First-principles data

With r2SCAN+D3(BJ), we obtain for cyclododecasulfur (S) ((010)-plane biaxial strain: +1.6%) a lattice constant a of 4.702 Å, a lattice constant b of 9.062 Å, a lattice constant c of 14.76 Å, a density of 2.031 g/cm³, a mean distance to the nearest neighbour of 2.050 Å and a shortest distance from S to its first shell of neighbours of 2.049 Å. In experiments on S (Pnnm), a = 4.725, b = 9.104, c = 14.532 Å (diffraction, on the paper's own axes). In experiments on unstrained S (cyclododecasulfur (S12), orthorhombic, Pnnm), the density is 2.02 g/cm³ (single crystal, X-ray). With PBEsol, we obtain for orthorhombic TaTiRu2 (space group #51) ((010) in-plane biaxial strain of +1.5%, no out-of-plane cell relaxation) a density of states within about 0.2 eV of the Fermi level of 0.630 states/eV per atom, an energy relative to the unstrained cell of 9.751 meV/atom and a mean in-plane stress, positive in tension of 7.101 GPa. Calculations on Mg2ScN (space group R-3m) (on the lattice of Mg2InN) with PET-OMat-S (machine-learned potential) yield a shear modulus (Hill average) of 32.25 GPa, a Young's modulus (Hill average) of 83.74 GPa, an elastic constant C11 of 158.1 GPa, an elastic constant C12 of 41.67 GPa, an elastic constant C13 of 34.22 GPa and an elastic constant C33 of 102.0 GPa. With PET-MAD-S 1.6 (machine-learned potential), we obtain for orthorhombic In7Pb5 (space group #25) ((001)-plane biaxial strain: +2.25%) an energy relative to the unstrained cell of 1.831 meV/atom and a mean in-plane stress, positive in tension of 0.491 GPa. Calculations on trigonal Ge8SiC7 (space group #156) (at 1 GPa) with GFN1-xTB (tight binding) yield a volume of 14.0 Å³/atom. With PET-OMat-S (machine-learned potential), we obtain for tetragonal Lu4ScCd5 (space group #123) a shear modulus (Hill average) of 32.21 GPa, a Young's modulus (Hill average) of 82.08 GPa, an elastic constant C11 of 83.03 GPa, an elastic constant C12 of 49.01 GPa, an elastic constant C13 of 49.43 GPa and an elastic constant C33 of 83.15 GPa. With HSE06, we obtain for monoclinic CuAg5As2S8 (space group #5) (at 1 GPa) a calculated band gap of 1.65 eV. With r2SCAN, we obtain for tetragonal Al5N2P2As (space group #119) a density of 3.089 g/cm³, a mean distance to the nearest neighbour of 2.135 Å, a lattice constant a of 3.598 Å, a lattice constant c of 24.90 Å and a mean distance from the As site to its 4 nearest neighbours of 2.365 Å. With r2SCAN, we obtain for monoclinic NbFe2Au8 (space group #12) (using the NbFe2Pd8 cell parameters) a net moment of 0.58 μB/atom. Calculations on trigonal ordered TaWS3.5Te0.5 (space group #156) with rev-vdW-DF2 yield a density of states within about 0.4 eV of the Fermi level of 0.403 states/eV per atom. With HSE06, we obtain for MnP-type MoAs (uniaxially strained by +1.5% along [010], zero transverse strain) a density of states within about 0.2 eV of the Fermi level of 0.362 states/eV per atom, an energy relative to the unstrained cell of 3.073 meV/atom and a uniaxial stress, positive in tension of 4.068 GPa. With HSE06, we obtain for tetragonal BeZnTe2 (space group #122) a calculated smallest direct gap of 2.863 eV. Calculations on C14 PuOs2 (+2.25% [1-100]/[11-20] shear strain) with PBEsol yield a net moment of 1.46 μB/atom. With MACE-MPA-0 (machine-learned potential), we obtain for rhombohedral Sc4Co2NiZn (space group #166) a lowest optical phonon at the zone centre (negative if imaginary) of 91.33 cm⁻¹. With HLE17, we obtain for hexagonal BaAuP (space group #187) ([0001] axis strained uniaxially by +1%) a density of states within about 0.2 eV of the Fermi level of 0.032 states/eV per atom. With PBEsol, we obtain for orthorhombic ordered Cd0.75Zn0.25S0.5Te0.5 (space group #25) a hole mass (harmonic mean over directions) of 0.167 m_e, a shear modulus (Hill average) of 17.20 GPa, a Young's modulus (Hill average) of 46.53 GPa, a Poisson's ratio (Hill average) of 0.353 and a longitudinal speed of sound in a polycrystal of 3.737 km/s. Calculations on tetragonal HfMn2Sb2 (space group #139) with rSCAN yield a density of states within about 0.2 eV of the Fermi level of 0.541 states/eV per atom, a spin polarisation near the Fermi level of -14.16 % and a largest spin moment on one atom of 3.567 μB. With HSE06, we obtain for tetragonal Sr4OSe3 (space group #123) a volume of 28.0 Å³/atom. Calculations on orthorhombic C6H2Br2N2O (space group #19) with OFR2 (remark: doubtful) yield a hole mass (harmonic mean over directions) of 6.115 m_e. With SOGGA, we obtain for Cs2Sc2Bi2S (space group I4/mmm) (remark: doubtful: it includes the strain energy of another functional's geometry) an energy of formation of -0.97 eV/atom. Calculations on monoclinic C5H3Cl2HgI2Bi (space group #15) with MN12-SX yield a calculated smallest direct gap of 2.410 eV. Calculations on trigonal ordered ZrS0.5Se1.25Te0.25 (space group #156) with LDA yield a density of states within about 0.4 eV of the Fermi level of 0.234 states/eV per atom. With PET-MAD-S 1.6 (machine-learned potential), we obtain for tetragonal LiAgSr2Te2F2 (space group #115) an energy of formation of -2.38 eV/atom. Calculations on PdAu2In4 (space group R-3m) with PBEsol yield a volume of 21.9 Å³/atom.